DFT results

Calculations on BaCaMgMoO₆ [F-43m] with HSE yield a calculated density of 5.244 g/cm3, a mean NN distance of 2.099 Å, a lattice parameter a of 7.930 Å, an average distance from Ba to its 12 nearest neighbors of 2.805 Å and an average distance from Ca to its 12 nearest neighbors of 2.805 Å.
Calculations on the point defect Bi_Sn in Sn₂ZrF₈ [C2/m] (substitution level 1/6) with DD-RSH-CAM (remark: doubtful) yield a calculated maximum gap around the Fermi energy of 4.035 eV.
Calculations on BaTiAs₂O₈ [P-3] with r²SCAN yield a calculated maximum gap around the Fermi energy of 3.304 eV and a calculated HOMO-LUMO energy gap ΔE_HL of 3.304 eV.
Calculations on Cs₂CuAgO₂ [Fmmm] with HSE yield a Debye temperature Θ_D from the average sound velocity of 149.2 K.
With PET-OMat-S (machine-learned potential), we obtain for InGa₄P₃NSb [Cm] a polycrystalline shear wave velocity of 2.829 km s⁻¹ and a Debye temperature Θ_D from the average sound velocity of 339.1 K.
Calculations on the point defect Mg_Si in CuSiO₃ [Pmma] (12.5% Mg substitution) with rVV10 (remark: not the ground state) yield a net spin magnetic moment per cell of 6 Bohr magnetons and a maximum atom-resolved spin moment of 0.624 Bohr magnetons.
With HSE03, we obtain for the point defect Sn_Si in chalcopyrite ZnSiP₂ [I-42d] (10% Sn substitution) a calculated maximum gap around the Fermi energy of 1.864 eV and a calculated HOMO-LUMO energy gap ΔE_HL of 1.864 eV. As measured, undoped ZnSiP2 (chalcopyrite, I-42d) has a band gap of 2.07 eV (298 K, pseudodirect, possibly indirect).
With HSE, we obtain for the neutral point defect V_Sb (site 2 of 2) in Ga₇P₃As₂Sb₂ [P1] (28 atoms per supercell) a calculated HOMO-LUMO energy gap ΔE_HL of 0.000 eV.
Calculations on Sb substituting for Ge (next to 2 Ge and 2 Sn) in Sn5Ge5Si2 [Pm] (1 in 10) with r²SCAN+SOC yield a DOS within ~0.4 eV of E_F of 0.175 states/eV per atom.
Calculations on the neutral point defect Zn_Cd (next to 4 S) in Cd₂Zn₄S₅Se [Cm] (36-atom cell, μ_i = μ_i(pure element)) with LDA (remark: doubtful: it includes the strain energy of another functional's geometry) yield an E_form of -0.36 eV.
Calculations on Sn4SbAs2 [I-42m] with HSE yield a DOS within ~0.2 eV of E_F of 0.287 states/eV per atom.
Calculations on the (110) Ba₂SrSeO₆ surface [Fm-3m] (film 5.9 angstroms in thickness) with GGA-PBEsol yield an electron affinity χ of 2.69 eV.
Calculations on the neutral point defect Ptᵢ in Ca₂Pt₃PdSi₄ [C222] (30-atom cell, μ_i = μ_i(pure element)) with SCAN+rVV10 (remark: doubtful: it includes the strain energy of another functional's geometry) yield an E_form of 0.82 eV.
With evGW@r²SCAN, we obtain for Ba2CdH6 [I4/mmm] a calculated maximum gap around the Fermi energy of 2.515 eV and a calculated HOMO-LUMO energy gap ΔE_HL of 2.515 eV.
Calculations on YScAuAg [P4mm] with GGA-PBEsol yield a bulk modulus B_0 of 93 GPa.
With HSE, we obtain for the (10-11) surface plane of Gadox (Gd₂O₂S) (film 8.9 angstroms in thickness) a calculated energy band gap of 0.90 eV. When bulk Gd2O2S (P-3m1) is measured, the optical gap is 4.6 eV (roughly, at an unstated temperature).
With GGA-PBEsol, we obtain for the point defect Cu_Ni (site 3 of 4) in Fe₂CoPt₇Ni₄ [P4mm] (25% Cu substitution) a lattice parameter a of 2.681 Å, a cell parameter along the c axis of 25.48 Å, an average of the 12 shortest interatomic distances from the doping site of 2.658 Å and a relative variation of the volume per atom of 0.531 %.
With GGA-PBEsol, we obtain for Eu2Zn4Si3Ge [Amm2] a V/N of 17.8 Å³/atom.
Calculations on a thin (10-10)-oriented layer of Y₃PtZn₃Si₂ (with a thickness of about 12 Å, orientation given in the ordered crystal's own axes) with HSE12 yield a DOS within ~0.2 eV of E_F of 0.303 states/eV per atom.
With HSE, we obtain for the (10-10) Hf₂Si surface [P-62m] (film 12.5 angstroms in thickness) a DOS within ~0.2 eV of E_F of 0.476 states/eV per atom.
Calculations on the (11-20) TaTi₂O₆ surface [P-31m] (film 9.9 angstroms in thickness) with GGA-PBEsol yield a net magnetization of 0.11 μB per atom.
With GGA-PBEsol, we obtain for the point defect Pb_V in tetragonal spinel ZnV₂O₄ (substitution level 1/8) (remark: doubtful: the cells may be in different spin or electronic states, so their differences needn't come from the stated change) a net spin magnetic moment per cell of 3.656 Bohr magnetons.
Calculations on FeCo₇ [Fm-3m] with PBEsol+DMFT yield a largest persistent d-electron local moment in the paramagnet of 1.943 Bohr magnetons and a largest unscreened (instantaneous) d-shell local moment of 2.433 Bohr magnetons.
Calculations on a sheet of HfZrTa2Se8 with GGA-PBEsol yield an electron work function of 4.91 eV.
With MACE-MPA-0 (machine-learned potential), we obtain for the (100) MgAg₂TiSe₄ surface [I-4] (film 14.8 angstroms in thickness) an E_surf of 0.25 J/m2.
With r²SCAN, we obtain for the (001) CaIn₂Ir₄Ge₄ surface [I-42m] (film 13.1 angstroms in thickness) an electron work function of 5.01 eV.
With GGA-PBEsol, we obtain for Rb₂Cu₂Mn₂Te₃S [C2] (remark: not the ground state) a maximum atom-resolved spin moment of 4.064 Bohr magnetons and an E_mix (ref. RbCuMnTe₂ and RbCuMnS₂, both I-4m2) of 14.04 meV per atom.
Calculations on the (001) Rh₄Ni surface [Immm] (film 6.6 angstroms in thickness) with HSE (remark: doubtful) yield a net magnetization of 1.32 μB per atom.
Calculations on the (100) surface of Cs2RhF4Cl2 [I4/mmm] (10.4 Å film) with r²SCAN+D3(BJ)-ATM yield a maximum atom-resolved spin moment of 0.664 Bohr magnetons.
Calculations on the (100) Ag₂CuPS₄ surface [I-4] (film 13.8 angstroms in thickness) with r²SCAN yield a VBM depth below vacuum of 5.87 eV.
With optPBE-vdW, we obtain for La₆IrTe₂ [P-62m] a calculated energy band gap of 0.00 eV.
Calculations on Ta₂Pt₂SiGe [Pm] with optB86b-vdW yield a DOS within ~0.4 eV of E_F of 0.346 states/eV per atom.